Simulation summary

A two-dimensional crystal of SnGeSSe (+1% uniaxial strain along a shortest lattice vector) was studied in DFT (PBEsol), where its directionally averaged hole effective mass (harmonic mean) equals 0.187 m_e, its energy difference ΔE with respect to the unstrained lattice equals 0.435 meV/atom and its uniaxial membrane stress (negative in compression) equals 0.678 N/m.
ZrPtGe (F-43m) was studied in PET-MAD-S 1.6 (machine-learned potential), where its lowest zone-center optical phonon frequency (negative if imaginary) equals 179.2 cm⁻¹.
chromium mononitride (P63/mmc) was studied in DFT (PBEsol), where its enthalpy of formation equals -0.74 eV atom⁻¹. As measured, CrN (Fm-3m) has a formation enthalpy of -29.8 kcal/mol (298 K).
BiRuO3 (R3c) (-1.5% uniaxial strain along [0001]) was studied in WC, where its DOS near EF (about ±0.2 eV) equals 0.670 states/eV per atom.
Within DFT (r2SCAN), YGe2SbTe5 (P3m1) (remark: doubtful: it includes the strain energy of another functional's geometry) is found to have an enthalpy of formation of -0.49 eV atom⁻¹.
W3MoS4Se4 (P3m1) (-1% biaxial strain in the (0001) plane) was studied in PBE+D3(BJ), where its mean atomic volume equals 18.2 Å^3/atom.
barium hafnium sulfide (I4/mcm) was studied in DFT (r2SCAN) (remark: doubtful: it includes the strain energy of another functional's geometry), where its ΔE relative to P4mm equals -21.82 meV/atom.
Within hybrid DFT (HSE06), In8P3As5 (Pm) (-1% biaxial strain in the (001) plane) is found to have a theoretical energy gap of 0.76 eV.
Within PBEsol+D3, Cu5ClBr4 (I4/mmm) is found to have a mean atomic volume of 17.7 Å^3/atom.
Within DFT (r2SCAN), LuHf2Zr (Pmm2) is found to have a DOS near EF (about ±0.2 eV) of 0.721 states/eV per atom, an average vF of 3.089 10⁵ m/s, a modulus of rigidity (Hill average) of 56.82 GPa, a Hill Young's modulus EH of 140.5 GPa, a νH of 0.236 and a vL (polycrystal) of 3.891 km/s.
Within DFT (PBEsol), Li4NCl (R-3m) (-2% biaxial strain in the (0001) plane) is found to have a unit-cell edge length a of 3.540 Å, a c lattice constant of 19.79 Å, a D_calc of 1.791 g cm⁻³, a ⟨dNN⟩ of 2.054 Å, a smallest first-neighbour distance of chlorine of 2.470 Å and a largest Cl–ligand distance in the first coordination shell of 2.470 Å. Experimentally, unstrained Li4NCl (R-3m) has a = 3.662, c = 19.772 Å (powder).
wurtzite InN (P63mc) (-1.2% biaxial strain in the (0001) plane) was studied in PET-OMat-S (machine-learned potential), where its mean atomic volume equals 15.8 Å^3/atom. As measured, unstrained InN (P63mc) has a volume of 15.39 Å³/atom (diffraction).